DFT results

Calculations on titanium diselenide in I-42d with PBE0 yield a calculated E_gap of 2.45 eV. In the lab, TiSe2 (1T, normal state (1x1x1), P-3m1) shows a band gap of 0.08 eV (300 K, ARPES).